| crystal | space group | system | method | remark | result | experiment |
|---|---|---|---|---|---|---|
| niobium | - | biaxial ε∥ = -1.5%, (001) plane | optB86b-vdW | - | density of states within about 0.2 eV of the Fermi level 1.477 states/eV per atom; mean Fermi velocity 5.685 10⁵ m/s; Drude plasma energy (mean over directions) 9.500 eV; Drude plasma energy (in the basal plane) 9.581 eV; Drude plasma energy (along c) 9.336 eV; resistivity times mean free path, ρλ (mean over directions) 3.781 10⁻¹⁶ Ω m² | unstrained Nb (Im-3m): plasma energy = 7.21 eV (from infrared Drude fit, optical), plasma energy = 7.91 eV (from infrared Drude fit, optical), product of resistivity and mean free path = 3.72 10⁻¹⁶ Ω m² (the material constant of Mayadas et al.) |
| MoRu2Al | P4/mmm | lattice parameters set to TiRu2Al values | PBEsol | - | density of states within about 0.2 eV of the Fermi level 0.625 states/eV per atom; mean Fermi velocity 3.995 10⁵ m/s; Drude plasma energy (mean over directions) 4.860 eV; Drude plasma energy (in the basal plane) 4.526 eV; Drude plasma energy (along c) 5.467 eV; resistivity times mean free path, ρλ (mean over directions) 10.18 10⁻¹⁶ Ω m² | - |
| TiTaN2 | P-3m1 | - | PBEsol | - | density of states within about 0.2 eV of the Fermi level 0.541 states/eV per atom; mean Fermi velocity 3.558 10⁵ m/s; shear modulus (Hill average) 215.7 GPa; Young's modulus (Hill average) 526.2 GPa; elastic constant C11 559.4 GPa; elastic constant C12 142.8 GPa | - |
| ruthenium aluminide | P6_3/mmc | lattice parameters set to AgAl values | PBE | - | density of states within about 0.2 eV of the Fermi level 1.186 states/eV per atom; mean Fermi velocity 3.172 10⁵ m/s | - |
| In2NSb | R3m | - | PBE | - | density of states within about 0.2 eV of the Fermi level 0.324 states/eV per atom | - |
| HfCu2In | Fm-3m | - | AM05 | - | density of states within about 0.2 eV of the Fermi level 0.317 states/eV per atom; mean Fermi velocity 7.397 10⁵ m/s | - |
| Ta3Ru2Al | P4/mmm | - | LDA | - | density of states within about 0.2 eV of the Fermi level 0.701 states/eV per atom | - |
| LuAuGe | P63mc | +4.5% biaxial strain in the (0001) plane | r²SCAN | - | density of states within about 0.2 eV of the Fermi level 0.135 states/eV per atom; energy relative to the unstrained cell 55.01 meV/atom; mean in-plane stress, positive in tension 9.056 GPa | - |
| LaGa2 | P6/mmm | - | PBEsol | - | density of states within about 0.2 eV of the Fermi level 0.566 states/eV per atom; mean Fermi velocity 4.481 10⁵ m/s; shear modulus (Hill average) 56.40 GPa; Young's modulus (Hill average) 134.8 GPa; elastic constant C11 164.9 GPa; elastic constant C12 41.30 GPa | - |
| molybdenum monoboride | P-6m2 | - | r²SCAN | - | density of states within about 0.2 eV of the Fermi level 0.899 states/eV per atom; mean Fermi velocity 4.236 10⁵ m/s | - |
| TaWMo2 | P2/m | - | r²SCAN | - | density of states within about 0.2 eV of the Fermi level 0.377 states/eV per atom; mean Fermi velocity 7.766 10⁵ m/s; Drude plasma energy (mean over directions) 6.803 eV; resistivity times mean free path, ρλ (mean over directions) 9.894 10⁻¹⁶ Ω m² | - |
| SrZn2Sb2 | P-3m1 | biaxial ε∥ = +1.5%, (0001) plane | PBEsol | doubtful | density of states within about 0.2 eV of the Fermi level 0.055 states/eV per atom | - |
| lanthanum aluminum germanide | I4_1md | biaxial ε∥ = +2.4%, (001) plane | revPBE | - | density of states within about 0.2 eV of the Fermi level 0.297 states/eV per atom; energy relative to the unstrained cell 8.881 meV/atom; mean in-plane stress, positive in tension 2.256 GPa | - |
| thallium | P6_3/mmc | - | r²SCAN+D4 | - | density of states within about 0.2 eV of the Fermi level 0.412 states/eV per atom; mean Fermi velocity 11.30 10⁵ m/s | - |
| AgIn3 | P-3m1 | - | PBE+D3(BJ) | - | density of states within about 0.2 eV of the Fermi level 0.448 states/eV per atom; mean Fermi velocity 10.24 10⁵ m/s | - |
| NaTiSe2 | R-3m | - | PBE | - | density of states within about 0.2 eV of the Fermi level 0.421 states/eV per atom; mean Fermi velocity 1.776 10⁵ m/s; spin polarisation near the Fermi level 87.52 %; largest spin moment on one atom 1.132 μB | - |
| Cu3Sn | Pm-3m | lattice parameters set to Pt3Sn values | AM05 | - | density of states within about 0.2 eV of the Fermi level 0.339 states/eV per atom; mean Fermi velocity 10.10 10⁵ m/s | - |
| rutile rhodium dioxide | - | biaxial ε∥ = -3%, (110) plane | r²SCAN | - | density of states within about 0.2 eV of the Fermi level 0.563 states/eV per atom; Drude plasma energy (mean over directions) 3.690 eV; resistivity times mean free path, ρλ (mean over directions) 11.38 10⁻¹⁶ Ω m²; energy relative to the unstrained cell 40.82 meV/atom; mean in-plane stress, positive in tension -22.40 GPa | - |
| CuAl3 | P4/mmm | - | rSCAN | - | density of states within about 0.2 eV of the Fermi level 0.279 states/eV per atom; mean Fermi velocity 10.78 10⁵ m/s | - |
| palladium | - | -1.2% [001] uniaxial strain | r²SCAN | - | density of states within about 0.2 eV of the Fermi level 2.049 states/eV per atom; mean Fermi velocity 2.932 10⁵ m/s; Drude plasma energy (mean over directions) 7.304 eV; Drude plasma energy (in the basal plane) 7.304 eV; Drude plasma energy (along c) 7.304 eV; resistivity times mean free path, ρλ (mean over directions) 4.405 10⁻¹⁶ Ω m² | unstrained Pd (Fm-3m): plasma energy = 6.5 eV (crystalline, Drude fit), plasma energy = 6.5 eV (crystalline, Drude range up to 0.16 eV, damping 0.16 eV, optical) |
| NbTa | Pm-3m | on the lattice of NbW | revPBE | - | density of states within about 0.2 eV of the Fermi level 1.401 states/eV per atom; mean Fermi velocity 5.587 10⁵ m/s | - |
| CdI2-type palladium ditelluride | - | under uniaxial strain of -4.5% in the [11-20] direction, other dimensions fixed | r²SCAN | - | density of states within about 0.2 eV of the Fermi level 0.450 states/eV per atom; mean Fermi velocity 7.140 10⁵ m/s; Drude plasma energy (mean over directions) 5.824 eV; energy relative to the unstrained cell 18.49 meV/atom; uniaxial stress, positive in tension -5.410 GPa | unstrained PdTe2 (P-3m1): plasma energy = 4.5 eV (in the basal plane, 10 K, infrared reflectivity) |
| ordered Ta0.5Nb0.5N | P4/mmm | lattice parameters set to TaNbC2 values | LDA | - | density of states within about 0.2 eV of the Fermi level 0.495 states/eV per atom | - |
| rock-salt HfC | Fm-3m | at 8 GPa | PBEsol | - | density of states within about 0.2 eV of the Fermi level 0.143 states/eV per atom; shear modulus (Hill average) 208.1 GPa; Young's modulus (Hill average) 502.9 GPa; elastic constant C11 627.2 GPa; elastic constant C12 116.9 GPa; elastic constant C44 181.6 GPa | HfC (B1 NaCl, Fm-3m) at ambient pressure: shear modulus = 193 GPa, C11 = 500 GPa (298 K), C12 = 114 GPa (298 K); HfC (Fm-3m) at ambient pressure: C44 = 180 GPa; HfC (rock salt, Fm-3m) at ambient pressure: Young's modulus = 424 GPa |
| WMoGe2Si2 | P4mm | - | r²SCAN | - | density of states within about 0.2 eV of the Fermi level 0.097 states/eV per atom; shear modulus (Hill average) 177.4 GPa; Young's modulus (Hill average) 412.2 GPa; elastic constant C11 394.7 GPa; elastic constant C12 108.7 GPa; elastic constant C13 89.99 GPa | - |
| Ga3Pt | Pm-3n | lattice parameters set to Ti3Pt values | PBEsol | - | density of states within about 0.2 eV of the Fermi level 0.390 states/eV per atom | - |
| rock-salt ZrC | Fm-3m | at 1.5 GPa | LDA | - | density of states within about 0.2 eV of the Fermi level 0.151 states/eV per atom; mean Fermi velocity 5.662 10⁵ m/s | - |
| IrAgCu2 | P3m1 | - | r²SCAN | - | density of states within about 0.2 eV of the Fermi level 0.630 states/eV per atom; mean Fermi velocity 5.128 10⁵ m/s; Drude plasma energy (mean over directions) 6.904 eV; Drude plasma energy (in the basal plane) 7.497 eV; Drude plasma energy (along c) 5.528 eV; resistivity times mean free path, ρλ (mean over directions) 7.988 10⁻¹⁶ Ω m² | - |
| B2 RhAl | Pm-3m | - | PBEsol | - | density of states within about 0.2 eV of the Fermi level 0.294 states/eV per atom; mean Fermi velocity 5.415 10⁵ m/s; shear modulus (Hill average) 100.3 GPa; Young's modulus (Hill average) 260.2 GPa; elastic constant C11 315.3 GPa; elastic constant C12 162.2 GPa | - |
| strontium digallide | P6/mmm | - | PBE | - | density of states within about 0.2 eV of the Fermi level 0.457 states/eV per atom; mean Fermi velocity 5.319 10⁵ m/s | - |
| CaRh2P2 | I4/mmm | - | vdW-DF-cx | - | density of states within about 0.2 eV of the Fermi level 0.574 states/eV per atom | - |
| Li2RhAl | F-43m | on the lattice of Li2AgAl | rSCAN | - | density of states within about 0.2 eV of the Fermi level 0.360 states/eV per atom; mean Fermi velocity 7.372 10⁵ m/s | - |